Calculated properties

MnCo2Ge [Fm-3m, #225], (111) in-plane biaxial strain of +2% by PBEsol+SOC → density of states within about 0.2 eV of the Fermi level 0.320 states/eV per atom, largest spin moment on one atom 3.026 μB, largest orbital moment on one atom, in size 0.029 μB; vs experiment: unstrained MnCo2Ge (Fm-3m): ordered moment 3.25 μB (for Mn, XMCD)
ordered Si0.5Ge0.5O2 [P-3m1, #164] by rVV10 → bulk modulus 82 GPa